Computed values

* AgAuIn2 in P21/c, no. 14, superlattice with a 2 + 2 repeat: MACE-MPA-0 (machine-learned potential) volume 22 Å³/atom
* Cu6InSn in P4/nmm, no. 129, superlattice with a 2 + 2 repeat: vdW-DF-C09 volume 14 Å³/atom
* chalcopyrite zinc silicon phosphide: DFT-PBEsol volume 19 Å³/atom
* ordered AlSe0.5S0.5 in Cmmm, no. 65, superlattice with a 3 + 3 repeat: PET-OMAD-S (machine-learned potential) volume 18 Å³/atom
* Heusler MnCo2Sn: PET-OMat-S (machine-learned potential) volume 13 Å³/atom; vs experiment: volume 13.57 Å³/atom (diffraction)
* cubic perovskite yttrium orthoaluminate: DFT (LDA) volume 10 Å³/atom; vs experiment: YAlO3 (P63/mmc): volume 12.34 Å³/atom (diffraction)
* Ag3In in I4/mmm, no. 139: DFT-r2SCAN volume 18 Å³/atom; vs experiment: Ag3In (Pm-3m): volume 17.79 Å³/atom (diffraction)
* YCu3P2 in P-3m1, no. 164: DFT-PBEsol volume 14 Å³/atom